Calculated properties

| Formula | Space group | Case | Functional | Remark | Result | measured |
|---|---|---|---|---|---|---|
| γ-PdCl$_2$ | P2$_1$/c, monoclinic | 2D slab, 2 monolayers | r²SCAN+rVV10 | - | electron affinity 5.65 eV | - |
| SnGe$_2$ (001) surface | C2/m, monoclinic | film thickness: 8.2 Å, termination: H | PBEsol | - | excess energy per unit surface area vs. the bulk and free H$_2$ molecules 0.344 J/m² | - |
| YbPb | P4/mmm | (101) surface, 8.3 Å film | HSE06 | - | theoretical E$_g$ 0.00 eV | - |
| Ni$_4$La$_6$N$_6$Sb$_3$P | Amm2, orthorhombic | - | r²SCAN+rVV10 | doubtful: it includes the strain energy of another functional's geometry | heat of formation -1.08 eV per atom | - |
| Sn$_2$BaRb$_2$Se$_4$ | C2/m, monoclinic | Sb incorporated on the Se sublattice (SbSe) (6-fold site), 1/12 substitution | PET-MAD-S 1.6 (machine-learned potential) | - | energy of substitution 1.80 eV | - |
| beta-WO$_3$ | Pbcn, orthorhombic | Mg incorporated on the W sublattice (MgW), 1/8 substitution | r²SCAN | doubtful: the run may have ended in a false, metastable or unconverged electronic or spin state | energy of substitution 8.13 eV | - |
| SnO (010) surface | P2$_1$2$_1$2$_1$, orthorhombic | t$_{film}$ = 5.4 Å | HSE06 | - | electron affinity 2.84 eV | SnO (P4/nmm): electron affinity 3.8 eV (printed film about 4 nm thick, UPS) |
| lithium aluminum diselenide (110) | I-42d | 8.3 Å film | HSEsol | - | theoretical E$_g$^dir 3.807 eV | bulk LiAlSe2 (Pna21): band gap 3.6 eV (powder, optical band gap) |
| Hf$_3$C$_2$ (11-20) surface | R-3m, rhombohedral | t$_{film}$ = 8.2 Å | HSE06 | - | work function φ 3.20 eV | - |
| chalcopyrite CuAlSe2 | I-42d | In substituting for Cu, 10% In | TASK | - | theoretical largest spacing between adjacent energy levels near the Fermi level 1.693 eV; theoretical E$_{LUMO}$ − E$_{HOMO}$ 1.693 eV | undoped CuAlSe2 (I-42d): band gap 2.67 eV (direct) |
| Zn$_6$Ag$_6$Sr | C2/m, monoclinic | neutral Ag-site vacancy (VAg) (site 1 of 3), 26-atom supercell, elemental reference states | MACE-MPA-0 (machine-learned potential) | - | E$_f$ 0.68 eV | - |
| PtZrGe | P6$_3$mc, hexagonal | Al incorporated on the Ge sublattice (AlGe), 1/12 substitution | PBEsol | - | energy of substitution -0.21 eV | - |
| LaAt3 | Cmcm | sheet, 1 layer | r²SCAN+D4 | - | VBM depth below vacuum 5.75 eV | - |
| SnCa$_2$Ba | Cmcm, orthorhombic | - | PBEsol | - | mean density of states in a window of roughly ±0.2 eV centred on E$_F$ 0.597 states/eV per atom | - |
| Sn$_2$InAlBa$_2$H$_2$ | Pm, monoclinic | - | HSE06 | - | volume 25.5 Å³ per atom | - |
| Al$_2$AsBi | I-42d, tetragonal | neutral Al-site vacancy (VAl), 32-atom supercell, elemental reference states | LDA | doubtful: it includes the strain energy of another functional's geometry | E$_f$ 2.59 eV | - |
| Zn4SSe3 | P3m1 | neutral Zn-on-S antisite, 32-atom cell, from the pure elements | PET-OMat-S+D3(BJ) (machine-learned potential) | - | E$_f$ 4.57 eV | - |
| KBiSSe | R3m | neutral S-on-Se antisite, 28-atom cell | DD-RSH-CAM | - | theoretical largest spacing between adjacent energy levels near the Fermi level 2.045 eV; theoretical E$_{LUMO}$ − E$_{HOMO}$ 2.045 eV | - |
| β-As$_2$Te$_3$ | R-3m, rhombohedral | Be incorporated on the Te sublattice (BeTe) (6-fold site), 1/21 substitution | r²SCAN+D3(BJ) | - | theoretical largest spacing between adjacent energy levels near the Fermi level 0.343 eV; theoretical E$_{LUMO}$ − E$_{HOMO}$ 0.000 eV | undoped As2Te3 (C2/m): band gap 1.0 eV (298 K) |
| Co4Ni8Cu | C2/m | - | r²SCAN | - | lattice parameter along the a axis 7.664 angstrom; b lattice parameter 3.543 angstrom; c 10.24 angstrom; density 9.186 g cm⁻³; mean NN distance 2.437 angstrom; conventional unit cell angle β 92.27 ° | - |
| InAu2SnBi | C2/m | (010) surface, 8.9 Å film | HSE06 | doubtful | mean density of states in a window of roughly ±0.2 eV centred on E$_F$ 0.241 states/eV per atom | - |
| Ge2SbSe3 | P21/m | - | r²SCAN+rVV10 | - | lattice parameter along the a axis 7.883 angstrom; b lattice parameter 3.717 angstrom; c 10.60 angstrom; density 5.390 g cm⁻³; mean NN distance 2.536 angstrom; conventional unit cell angle β 90.04 ° | - |
| IrMo$_3$ | Pm-3n, cubic | Ta incorporated on the Mo sublattice (TaMo), 4.17% Ta doping | r²SCAN | - | lattice parameter along the a axis 4.975 angstrom; change in average atomic volume 0.460 % | - |
| Ca$_6$S$_5$ (010) surface | C2/m, monoclinic | t$_{film}$ = 6.0 Å | HSE06 | - | surface energy per unit area 1.01 J/m² | - |
| SnSi$_{13}$ | I-4m2, tetragonal | neutral H interstitial (H$_\text{i}$), 28-atom supercell | SCAN | - | theoretical largest spacing between adjacent energy levels near the Fermi level 0.249 eV; theoretical E$_{LUMO}$ − E$_{HOMO}$ 0.000 eV | - |
| WHfO$_4$ | C2/m, monoclinic | - | r²SCAN | - | heat of formation -2.75 eV per atom | - |
| Ga$_4$Cu$_2$NiSr (10-10) surface | R-3m, rhombohedral | t$_{film}$ = 5.9 Å | r²SCAN | - | mean NN distance 2.521 angstrom; geometric slab thickness excluding atomic radii 5.667 angstrom; shortest interatomic distance 2.289 angstrom | - |
| CuAu-ordered InCuS$_2$ | - | Ga incorporated on the In sublattice (GaIn), 1/8 substitution | PBE0 | - | theoretical largest spacing between adjacent energy levels near the Fermi level 1.943 eV; theoretical E$_{LUMO}$ − E$_{HOMO}$ 1.943 eV | undoped InCuS2 (I-42d): band gap 1.53 eV (bulk) |
| SnTe$_3$ (100) surface | P4/nmm, tetragonal | t$_{film}$ = 8.8 Å | r²SCAN | doubtful: the cells may differ in a second way, such as a distortion that only some of them made, so their differences needn't come from the stated change | surface energy per unit area 0.19 J/m² | - |
| Sc2SnN | - | (11-20) film, about 10 Å thick (on the ordered crystal's own axes), with Y for the outermost Sc | WC | - | mean density of states in a window of roughly ±0.2 eV centred on E$_F$ 0.465 states/eV per atom | - |
| In$_3$MgSr$_8$Ba$_4$ | I4mm, tetragonal | - | PBEsol | - | volume 44.4 Å³ per atom | - |
| Sn$_3$ScMg$_2$ | - | (100)-oriented film, ~9 Å thick ({110} of the parent tetragonal lattice), outermost Mg replaced by Zn | HISS | - | theoretical E$_g$ 0.00 eV | - |